C6H4F2O (P212121): calculated and measured properties

Volume. Calculations give 9.67 Å³/atom with r2SCAN+rVV10. Measurements give 10.53 Å³/atom (200 K, diffraction) and 10.61 Å³/atom (298 K, diffraction).